{"compound": "GaAlN2", "space_group": "P3m1", "system": "(0001)-plane biaxial strain: +1.2%", "method": "PBE", "hole mass (harmonic mean over directions) [m_e]": 0.740, "energy relative to the unstrained cell [meV/atom]": 4.063, "mean in-plane stress, positive in tension [GPa]": 4.879}
{"compound": "tungsten(IV) sulfide (WS2)", "space_group": "P63/mmc", "system": "(0001)-plane biaxial strain: -1.2%", "method": "PBE+D3(BJ)", "remark": "without LO-TO splitting", "highest zone-center phonon [cm⁻¹]": 445, "lab value": "WS2 (P63/mmc): highest zone-centre phonon 438 cm⁻¹ (at 300 K, by infrared reflectance, on a pressed pellet)"}